First-principles data

Ba3(BO3)Br3 [P-1] / hybrid DFT (HSE06) / calculated band gap: 5.50 eV
rutile-type ZrO2 / hybrid DFT (HSE06) / calculated band gap: 5.21 eV; vs experiment: ZrO2 (phase not stated): band gap = 6.0 eV (298 K)
Y2ZrGeTe6 [C2] / r2SCAN+rVV10 / calculated band gap: 0.66 eV
CuGeC [P-3m1], no spin / DFT (r2SCAN) / calculated band gap: 0.00 eV
PtCu2Si [No. 11] / DFT (r2SCAN) / calculated band gap: 0.00 eV
BaLaTaO5 [P21/c] / DFT (r2SCAN) / calculated band gap: 4.57 eV
alpha-Sr3(PO4)2 [R-3m] / hybrid DFT (HSE06) / calculated band gap: 7.44 eV
FeScSb2O6 [Pcc2] / r2SCAN+U+rVV10 / calculated band gap: 2.28 eV
Co2BPSe6 [No. 31] / r2SCAN+rVV10 / calculated band gap: 0.00 eV
Ir2YBa4LiO12 [No. 166] / hybrid DFT (HSE06) / calculated band gap: 1.73 eV
SrNaSb [No. 194] / G0W0 with spin-orbit coupling / calculated band gap: 1.07 eV
ZrAlMnO5 [No. 14] / r2SCAN+U / calculated band gap: 1.86 eV
GaBa2Se3 [No. 12] / DFT (r2SCAN) / calculated band gap: 1.57 eV
NbZnN [No. 99] / DFT (r2SCAN) / calculated band gap: 0.00 eV
Fe3MoO6 [R-3] / r2SCAN+U / calculated band gap: 0.97 eV
BiMoSbSe5 [P1] / r2SCAN+rVV10 (remark: without spin-orbit coupling) / calculated band gap: 0.31 eV
AlY3Sb4 [No. 31] / r2SCAN+rVV10 / calculated band gap: 0.00 eV
TeO3 [No. 167] / DD-r2SCANH with spin-orbit coupling / calculated band gap: 3.74 eV; vs experiment: band gap = 3.25 eV (VF3-type rhombohedral (phase I, beta-TeO3), powder)
CeY2H6 [Immm] / DFT (r2SCAN) / calculated band gap: 0.00 eV
Al2SiO5 [Pnnm] / hybrid DFT (HSE06) / calculated band gap: 6.86 eV; vs experiment: band gap = 9.2 eV (andalusite, 300 K, normal-incidence specular reflectance)
ReSrO3 [No. 62] / DFT (r2SCAN) / calculated band gap: 1.33 eV
SiTe3 [No. 14] / r2SCAN+rVV10 / calculated band gap: 0.73 eV
Li3SrCuTe3 [R3m] / hybrid DFT (HSE06) / calculated band gap: 2.45 eV
ZnTa2Zr [No. 216] / DFT (r2SCAN) / calculated band gap: 0.00 eV
SnThBa2O6 [No. 148] / hybrid DFT (HSE06) / calculated band gap: 5.68 eV
Hf4La3N3 [No. 147] / DFT (r2SCAN) / calculated band gap: 0.00 eV
Be3CuTi2 [No. 194] / DFT (r2SCAN) / calculated band gap: 0.00 eV
V2ZrS5 [No. 2] / r2SCAN+rVV10 / calculated band gap: 0.06 eV
rock-salt PaP / DFT (r2SCAN) / calculated band gap: 0.00 eV
W2ScN5 [No. 15] / DFT (r2SCAN) / calculated band gap: 0.85 eV
In2TlCs2 [No. 139] / hybrid DFT (HSE06) / calculated band gap: 0.36 eV
Tc3La2O9 [No. 197] / hybrid DFT (HSE06) / calculated band gap: 2.24 eV